When trigonal Zn3In2S6 (P3m1) is calculated with MS2, the lattice parameter along the a axis is 3.863 Å and the cell length c is 18.243 Å. Experiment gives it a = 3.87, c = 18.9 Å (X-ray diffraction).
When tetragonal LaAgSb2 (P4/nmm) is calculated with LAK, the lattice parameter along the a axis is 4.477 Å and the cell length c is 11.419 Å. Measurements on it find a = 4.394, c = 10.868 Å (tetragonal layered, single crystal, 240 K, single-crystal X-ray diffraction).
When hexagonal Gd5Si3 (P63/mcm) is calculated with rev-vdW-DF2, the lattice parameter along the a axis is 8.532 Å and the cell length c is 6.358 Å. In experiments on it, a = 8.513, c = 6.421 Å (diffraction).
When zero-dimensional perovskite Cs4PbBr6 is calculated with BEEF-vdW, the lattice parameter along the a axis is 14.227 Å and the cell length c is 17.731 Å. Experimentally, Cs4PbBr6 (R-3c) has a = 13.73, c = 17.32 Å (trigonal, hexagonal setting, powder X-ray diffraction).
When D022 TiAl3 (I4/mmm) is calculated with r2SCAN+rVV10, the lattice parameter along the a axis is 3.819 Å and the cell length c is 8.549 Å. As measured, it has a = 3.844, c = 8.596 Å (D0_22).
We ran r2SCAN0 on tetragonal Hf3Ge2 (P4/mbm) and found that its lattice parameter along the a axis is 7.100 Å and its cell length c is 3.707 Å. Measurements on it find a = 7.06, c = 3.72 Å (U3Si2 type).
We ran RPBE on α-BiB3O6 (C2) (remark: it relaxed far from the starting structure) and found that its lattice parameter along the a axis is 6.852 Å, its b lattice parameter is 5.798 Å, its cell length c is 6.821 Å and its lattice angle β is 103.86 degrees. Measurements on it find a = 7.116, b = 4.993, c = 6.508 Å (monoclinic, crystal structure from earlier work, on the paper's own axes).
When cubic Mg2Si (Fm-3m) is calculated with GGA-PBEsol, the lattice parameter along the a axis is 6.327 Å. When it is measured, a = 6.35 Å (anti-fluorite, 298 K).
We ran SCAN on alpha-Cd3P2 (P42/nmc) and found that its lattice parameter along the a axis is 8.762 Å and its cell length c is 12.294 Å. Experimentally, it has a = 8.746, c = 12.28 Å (tetragonal).
When T′-Nd2CuO4 (I4/mmm) is calculated with r2SCAN+D4, the lattice parameter along the a axis is 3.941 Å and the cell length c is 12.230 Å. Experiment gives it a = 3.945, c = 12.171 Å (diffraction).
When D03 Mn3Si is calculated with GGA-PBEsol, the lattice parameter along the a axis is 5.551 Å. In experiments on it, a = 5.722 Å (BiF3 type, superstructure cell).
We ran AM05 on cubic Bi12SiO20 (I23) and found that its lattice parameter along the a axis is 10.132 Å. Measurements on it find a = 10.104 Å (sillenite, single crystal).
When LuCo3 (R-3m) is calculated with r²SCAN, the lattice parameter along the a axis is 4.985 Å and the cell length c is 23.651 Å. As measured, it has a = 4.955, c = 24.101 Å (PuNi3 type, X-ray diffraction).
We ran r²SCAN on SmBiW2O9 (Pnma) and found that its lattice parameter along the a axis is 32.444 Å, its b lattice parameter is 5.670 Å and its cell length c is 4.005 Å. Experimentally, SmBiW2O9 (Pnma) has a = 32.38, b = 5.664, c = 3.996 Å (293 K, diffraction, on the paper's own axes).
We ran HSE on monoclinic Cs2Hg3I8 (Cm) (remark: it relaxed far from the starting structure) and found that its lattice parameter along the a axis is 7.628 Å, its b lattice parameter is 22.612 Å and its lattice angle β is 109.03 degrees.
We ran RPBE on 3C-Ag and found that its lattice parameter along the a axis is 4.211 Å. In the lab, it shows a = 4.07 Å.
We ran r2SCAN+rVV10 on m-Li2ZrO3 and found that its lattice parameter along the a axis is 5.323 Å, its b lattice parameter is 9.024 Å, its cell length c is 5.366 Å and its lattice angle β is 111.51 degrees. In experiments on it, a = 5.422, b = 9.022, c = 5.419 Å (neutron powder diffraction, on the paper's own axes).
We ran PBE+D3 on β-Na2S2 and found that its lattice parameter along the a axis is 4.421 Å and its cell length c is 9.973 Å. Experimentally, it has a = 4.494, c = 10.228 Å (X-ray rotation and powder photographs).
When RbOs2O6 beta-pyrochlore is calculated with AM05, the lattice parameter along the a axis is 10.125 Å. Experiment gives RbOs2O6 (Fd-3m) a = 10.12 Å (beta-pyrochlore).
We ran GGA-PBEsol on monoclinic Tl2Hg3Se4 (C2/c) and found that its lattice parameter along the a axis is 11.942 Å, its b lattice parameter is 6.952 Å, its cell length c is 13.190 Å and its lattice angle β is 116.77 degrees.
We ran r2SCAN+rVV10 on tetragonal VMoO5 (P4/n) and found that its lattice parameter along the a axis is 6.546 Å and its cell length c is 4.159 Å. Experimentally, it has a = 6.608, c = 4.265 Å.
We ran BEEF-vdW on rock-salt KH and found that its lattice parameter along the a axis is 5.756 Å. When KH (Fm-3m) is measured, a = 5.7 Å (B1).
We ran r²SCAN on claudetite (As2O3) and found that its lattice parameter along the a axis is 4.581 Å, its b lattice parameter is 13.176 Å, its cell length c is 6.826 Å and its lattice angle β is 127.69 degrees. Experimentally, it has a = 4.546, b = 13.001 Å (X-ray diffraction, on the paper's own axes).
When hexagonal Nd3Ni13B2 (P6/mmm) is calculated with rVV10, the lattice parameter along the a axis is 5.066 Å and the cell length c is 10.995 Å. When it is measured, a = 5.026, c = 10.959 Å (298 K).